With DD-r²SCANH, we obtain for F6 Sn1 Sr1 (P312, no. 149) a calculated electronic band gap of 12.26 eV. With HSE06 hybrid DFT, we obtain for Ga2 Na2 O1 Se3 (C2, no. 5) a calculated electronic band gap of 2.71 eV. Calculations on Al2 Ge1 Mg1 N4 (I-42m, no. 121) (-1.5% isotropic strain within the (100) plane) with HSE06 hybrid DFT yield a calculated electronic band gap of 4.68 eV. Calculations on CdHgZn2S4 (Cm) (-1.5% uniaxial strain along [010]) with revTPSS yield a calculated electronic band gap of 1.04 eV. Calculations on Ge1 O8 Si1 Sn2 (Imm2, no. 44) with GW (G₀W₀@r²SCAN) yield a calculated electronic band gap of 4.02 eV. Calculations on infinite-layer SrCuO2 (P4/mmm, no. 123) (+1.6% isotropic strain within the (001) plane) with HSE06 hybrid DFT yield a calculated electronic band gap of 0.00 eV. In experiments on unstrained SrCuO2 (phase not stated), the optical gap is 1.8 eV (charge-transfer gap). With PBEsol+SOC, we obtain for praseodymium chromite (R-3c, no. 167) a calculated electronic band gap of 0.00 eV. In experiments on PrCrO3 (Pnma), the band gap is 3.2 eV (powder, diffuse reflectance). Calculations on Ce1 Hg2 Sr1 (P4/mmm, no. 123) with HSE06 hybrid DFT yield a calculated electronic band gap of 0.00 eV.